Calculated properties

Within DD-RSH-CAM with spin-orbit coupling, In6TeO12 (R-3) is found to have a calculated bandgap energy of 3.94 eV. Within HSE, telluronevskite (Bi3TeSe2) (P-3m1) is found to have a calculated bandgap energy of 0.00 eV. Within r²SCAN+rVV10, Dy2O2(SO4) (C2/c) (remark: 4f levels left out) is found to have a calculated bandgap energy of 6.03 eV. Within G0W0 with spin-orbit coupling, Ga2GeTe2 (P3m1) is found to have a calculated bandgap energy of 1.02 eV. When LaCuOS (P4/nmm) is measured, the band gap is 3.14 eV (tetragonal layered LaCuOS-type, powder, optical absorption edge). LaCuOS (P4/nmm) was studied in HSE, where its calculated bandgap energy equals 2.89 eV. Within r²SCANh, Zn3Ni36RhO40 (P-1) is found to have a calculated bandgap energy of 1.89 eV. Na3LuF6 (R3) was studied in r²SCAN0, where its calculated bandgap energy equals 9.86 eV. Within HSE, BaSb2O6 (P-31m) is found to have a calculated bandgap energy of 4.79 eV.